CeSn3 (Pm-3m): calculated and measured properties

### Band gap
| source | value | notes |
|---|---|---|
| PBE | 0.00 eV | calculated |
| r2SCAN+rVV10 | 0.00 eV | calculated |
| WC | 0.00 eV | calculated |
| r2SCAN | 0.00 eV | calculated |
| r2SCAN+D3(BJ) | 0.00 eV | calculated |
| PBEsol | 0.00 eV | calculated |
| measured | 0 eV | AuCu3 type, a metal, no gap |

### Formation energy
| source | value | notes |
|---|---|---|
| PBEsol | -0.577 eV/atom | calculated |
| rVV10 | -0.518 eV/atom | calculated |
| vdW-DF3-opt2 | -0.563 eV/atom | calculated |
| BLYP | -0.357 eV/atom | calculated |
| HSE06 | -0.591 eV/atom | calculated |
| RPBE | -0.508 eV/atom | calculated |
| r2SCAN | -0.536 eV/atom | calculated |
| r2SCAN0 | -0.562 eV/atom | calculated |
| r2SCAN+D3 | -0.569 eV/atom | calculated |
| HSEsol | -0.64 eV/atom | calculated |
| PBE0 | -0.577 eV/atom | calculated |
| LDA | -0.568 eV/atom | calculated |
| PBE | -0.54 eV/atom | calculated |
| HSE06+D3 | -0.744 eV/atom | calculated |
| measured | -234 kJ/mol, or -0.607 eV per atom | formation enthalpy, give or take 0.021, by direct calorimetry |
| measured | -49.08 kcal/mol, or -0.5321 eV/atom | formation enthalpy, AuCu3 type, 298 K, DTA |
| measured | -234.4 kJ/mol, or -0.6073 eV/atom | formation enthalpy, powder, direct calorimetry |

### Lattice constant a
| source | value | notes |
|---|---|---|
| LAK | 4.833 Å | calculated |
| HSE06 | 4.746 Å | calculated |
| PBEsol | 4.634 Å | calculated |
| r2SCAN | 4.724 Å | calculated |
| r2SCANh | 4.745 Å | calculated |
| BEEF-vdW | 4.776 Å | calculated |
| RPBE | 4.769 Å | calculated |
| PBE | 4.719 Å | calculated |
| LDA | 4.601 Å | calculated |
| r2SCAN0 | 4.741 Å | calculated |
| MS2 | 4.705 Å | calculated |
| r2SCAN+rVV10 | 4.694 Å | calculated |
| PBE0 | 4.743 Å | calculated |
| B3LYP | 4.852 Å | calculated |
| measured | 4.71 Å | L1_2 |
| measured | 4.72 Å | cubic |
| measured | 4.721 Å | powder, graphical extrapolation to 293 K, X-ray diffraction |
| measured | 4.722 Å | ordered Cu3Au type |

### C11
| source | value | notes |
|---|---|---|
| PBE+D3 | 103 GPa | calculated |
| revPBE | 82.3 GPa | calculated |
| LDA | 114 GPa | calculated |
| vdW-DF3-opt2 | 93.1 GPa | calculated |
| rev-vdW-DF2 | 91.7 GPa | calculated |
| revPBE+D3 | 108 GPa | calculated |
| BEEF-vdW | 81.1 GPa | calculated |
| PBEsol | 105 GPa | calculated |
| RPBE | 80.3 GPa | calculated |
| PBE | 88.5 GPa | calculated |
| AM05 | 107 GPa | calculated |
| rVV10 | 79.3 GPa | calculated |
| vdW-DF2 | 57 GPa | calculated |
| r2SCAN | 102.2 GPa | calculated |
| measured | 81 GPa | - |

### Young's modulus
| source | value | notes |
|---|---|---|
| PBE+D3 | 95.4 GPa | calculated |
| r2SCAN | 88.33 GPa | calculated |
| vdW-DF-cx | 90.6 GPa | calculated |
| LDA | 101 GPa | calculated |
| vdW-DF3-opt2 | 87.9 GPa | calculated |
| PET-OMat-S (machine-learned potential) | 75.53 GPa | calculated |
| PBE | 82.2 GPa | calculated |
| RPBE | 74.8 GPa | calculated |
| PBEsol | 94.9 GPa | calculated |
| rVV10 | 72.4 GPa | calculated |
| revPBE | 76.8 GPa | calculated |
| revPBE+D3 | 102 GPa | calculated |
| optB88-vdW | 77.1 GPa | calculated |
| BEEF-vdW | 76.6 GPa | calculated |
| measured | 69 GPa | nanoindentation |

### Bulk modulus
| source | value | notes |
|---|---|---|
| PET-OMat-S (machine-learned potential) | 58.72 GPa | calculated |
| optB86b-vdW | 62.6 GPa | calculated |
| PBEsol | 68.9 GPa | calculated |
| optB88-vdW | 57.6 GPa | calculated |
| revPBE | 55 GPa | calculated |
| PBE | 59.4 GPa | calculated |
| r2SCANh | 61.7 GPa | calculated |
| BEEF-vdW | 52.8 GPa | calculated |
| vdW-DF-cx | 66.8 GPa | calculated |
| AM05 | 70.3 GPa | calculated |
| r2SCAN | 67.81 GPa | calculated |
| r2SCAN, Reuss's bound at 300 K | 53.7 GPa | calculated |
| LDA | 76.2 GPa | calculated |
| rev-vdW-DF2 | 61.2 GPa | calculated |
| measured | 54 GPa | - |
| measured | 55 GPa | - |
| measured | 54.3 GPa | Cu3Au type |

### Volume
| source | value | notes |
|---|---|---|
| PBE+D3 | 25.21 Å³/atom | calculated |
| r2SCAN0 | 26.65 Å³/atom | calculated |
| PBE0 | 26.68 Å³/atom | calculated |
| MACE-MPA-0 (machine-learned potential) | 26.1 Å³/atom | calculated |
| PBEsol | 24.88 Å³/atom | calculated |
| BLYP | 28.93 Å³/atom | calculated |
| LDA | 24.36 Å³/atom | calculated |
| vdW-DF-cx | 25.23 Å³/atom | calculated |
| HSEsol | 25.87 Å³/atom | calculated |
| r2SCAN+rVV10 | 25.85 Å³/atom | calculated |
| PBE | 26.27 Å³/atom | calculated |
| vdW-DF2 | 30.32 Å³/atom | calculated |
| r2SCAN | 26.57 Å³/atom | calculated |
| HSE06 | 26.73 Å³/atom | calculated |
| measured | 26.14 Å³/atom | diffraction |